hcp yttrium was studied in GGA-PBE, where its softest optical mode frequency at q = 0 (negative if unstable) equals 88.34 1/cm.
Within GLLB-SC, CsTlP2S6 (Imm2, No. 44) (+2.4% biaxial strain in the (100) plane, other dimensions held) is found to have a calculated smallest direct gap of 3.426 eV.
β-PbO2 (P42/mnm) (-1% uniaxial strain along [001]) was studied in GGA-PBE, where its softest optical mode frequency at q = 0 (negative if unstable) equals 37.40 1/cm.
Within AM05, rocksalt niobium carbide (Fm-3m, No. 225) is found to have an average volume per atom of 11.0 Å^3/atom. Measurements on it find a volume of 11.16 Å³/atom (diffraction).
Within PW91, 2H-SiGe (+2.4% biaxial strain in the (10-10) plane) is found to have a softest optical mode frequency at q = 0 (negative if unstable) of 75.31 1/cm.
zincblende aluminum phosphide was studied in GGA-PBEsol, where its lattice parameter a equals 5.471 Å, its ρ_calc equals 2.351 g/cm^3, its mean NN distance equals 2.369 Å, its minimum first-shell coordination distance d_min of Al equals 2.369 Å and its longest Al bond length in the first coordination shell equals 2.369 Å. Experiment gives it a = 5.451 Å (sphalerite, 298 K) and a density of 2.4 g/cm³ (cubic, 300 K).
Within GGA-PBE, In3AlP2Sb2 (Amm2, No. 38) is found to have a ρ_calc of 4.751 g/cm^3, a mean NN distance of 2.595 Å, a lattice parameter a of 4.390 Å, a cell length b of 8.687 Å, a lattice parameter c of 12.41 Å and a mean distance between the indium site and the 4 closest atoms of 2.715 Å.
ScTiC2 (R-3m, No. 166) was studied in PBE+SOC, where its density of states within about 0.2 eV of the Fermi energy equals 0.440 states/eV per atom and its Fermi velocity averaged over the Fermi surface equals 5.593 10⁵ m/s.
Within PET-OMat-S (machine-learned potential), Sn2Pb3Ge5 (I-4m2, No. 119) is found to have an average volume per atom of 32.1 Å^3/atom.
zirconium titanate (I-4m2, No. 119) (-3% biaxial strain in the (001) plane, other dimensions held) was studied in GGA-PBEsol, where its mean NN distance equals 1.938 Å, its minimum first-shell coordination distance d_min of Ti equals 1.920 Å and its longest Ti bond length in the first coordination shell equals 1.948 Å.
Li2AuSb (F-43m, No. 216) was studied in MACE-MPA-0 (machine-learned potential), where its average volume per atom equals 18.0 Å^3/atom. In the lab, it shows a volume of 16.71 Å³/atom (diffraction).
A two-dimensional structure of Hf2ZrS3Se3 was studied in HSE, where its calculated band gap E_g equals 1.49 eV.
Ge5Si7 (Cm, No. 8) was studied in GGA-PBEsol, where its hole effective mass (harmonic mean over directions) equals 0.164 mₑ.
Within PET-MAD-S 1.6 (machine-learned potential), Hg2AsCl (P3m1, No. 156) (remark: without LO-TO splitting) is found to have an ω_max(Γ) of 204 1/cm.
bismuth titanate (C2/m, No. 12) (at 8 GPa) was studied in HSEsol, where its calculated smallest direct gap equals 3.874 eV.
In2Ga2Se3Te (Fmm2, No. 42) was studied in vdW-DF-C09, where its formation enthalpy equals -0.47 eV per atom.